First-principles data

wurtzite ZnTe was studied in r2SCAN meta-GGA, where its bulk modulus B equals 49 GPa. When ZnTe (F-43m) is measured, the bulk modulus is 51 GPa.
Within r2SCAN meta-GGA, the (10-11) surface of Zr3TiPb2N2 [P3m1] is found to have a γ$_{surf}$ of 1.29 J/m2.
Within HSE06 hybrid DFT, Ti$_3$La$_4$O$_{12}$ [R$\bar{3}$, No. 148] is found to have a formation energy from the elements of -3.48 eV atom⁻¹.
Within r2SCAN meta-GGA, GaAuO$_2$ [R$\bar{3}$m, No. 166] is found to have a theoretical density of 10.31 g/cm³, an energy relative to competing phases of 3 meV/atom and an E$_{coh}$ of 4.32 eV atom⁻¹.
Within r2SCANh, wurtzite LiBr [P6$_3$mc, No. 186] is found to have a magnetization M of 0.00 μB per atom.
WTaO$_5$ [C2/c, No. 15] was studied in HSE06 hybrid DFT, where its calculated bandgap energy equals 1.38 eV.
the Co$_4$LaB(21$\bar{3}$0) surface [P6/mmm, No. 191] was studied in r2SCAN meta-GGA, where its γ$_{surf}$ equals 1.81 J/m2.
Within HSE06 hybrid DFT, Sr$_3$B$_2$O$_6$ [R$\bar{3}$c, No. 167] is found to have a calculated direct band gap of 6.32 eV.
Ga$_5$Co$_4$Mn [P4/mmm, No. 123] was studied in r2SCAN meta-GGA, where its modulus of rigidity (G) equals 76 GPa and its Young's modulus equals 196 GPa.
the Rb$_2$TeSe$_4$(100) surface [C2/m, No. 12] was studied in r2SCAN+rVV10, where its γ$_{surf}$ equals 0.31 J/m2.
Within PBEsol+DMFT at 600 K with a fixed double counting, CoFe$_2$Mn [Fm$\bar{3}$m, No. 225] (double counting: fixed, bands: pbesol, kelvin: 600) is found to have a minimum of the magnetic-ion character at the VBM and at the CBM (DMFT, 0 if gapless or if the gap is set by a wide band) of 0.00 % and a mean persistent Mn moment (DMFT) of 2.74 μ_B.
Within r2SCAN meta-GGA, PuGa5 [Immm] is found to have a magnetization M of 0.94 μB per atom.
Within r2SCAN meta-GGA, the LN-type SnZnO$_3$(11$\bar{2}$0) surface is found to have an ionization potential of 7.21 eV.
Ga$_2$PtCa [Cmcm, No. 63] was studied in r2SCAN meta-GGA, where its theoretical density equals 8.14 g/cm³, its energy relative to competing phases equals -10 meV/atom, its E$_{coh}$ equals 4.21 eV atom⁻¹ and its total density of states (TDOS) at E$_F$ equals 0.40 per eV per atom.
the CaSr$_2$O$_3$(010) surface [Fddd, No. 70] was studied in r2SCAN meta-GGA, where its ionization potential equals 3.85 eV.
Within r2SCAN meta-GGA, NdNiAl₄ [#63] is found to have a modulus of rigidity (G) of 65 GPa and a Young's modulus of 159 GPa.
Ni$_5$Li$_3$O$_{10}$ [P1, No. 1] (double counting: following, kelvin: 600) was studied in PBEsol+DMFT at 600 K, paramagnetic, where its energy gap from paramagnetic DMFT equals 0.5 eV, its largest long-time local moment (z component, paramagnetic DMFT) equals 1.80 μ_B and its largest unscreened (instantaneous) local moment along one axis within DMFT equals 1.86 μ_B.
CaB$_2$C$_6$ [Fmm2, No. 42] was studied in G0W0 from r2SCAN, before the exciton, where its calculated G0W0 band gap without excitonic effects equals 1.05 eV.
Within r2SCAN meta-GGA, Ta$_3$ZrC$_4$ [I4/mmm, No. 139] is found to have a theoretical density of 12.30 g/cm³, an energy relative to competing phases of 17 meV/atom, an E$_{coh}$ of 8.28 eV atom⁻¹ and a total density of states (TDOS) at E$_F$ of 0.29 per eV per atom.
VCo [Cmmm] (no spin) was studied in r2SCAN meta-GGA, where its formation energy from the elements equals -0.01 eV atom⁻¹.
Within r2SCAN meta-GGA, Al$_5$Fe [I4/mcm, No. 140] is found to have a formation energy from the elements of -0.10 eV atom⁻¹.
AlCr$_3$B$_4$ [Pmmm, No. 47] was studied in r2SCAN meta-GGA (remark: the magnetic order is undecided), where its magnetization M equals 0.00 μB per atom.
Pd$_3$RaP$_2$ [C2/m, No. 12] was studied in HSE06 with spin-orbit coupling, where its E$_g$(HSE06) − E$_g$(HSE06+SOC) equals 0.00 eV.
ScPbNaO$_4$ [Pmc2$_1$, No. 26] was studied in the RPA on the volume (on PBEsol's orbitals), where its volume in the random-phase approximation equals 12.74 Å3/atom.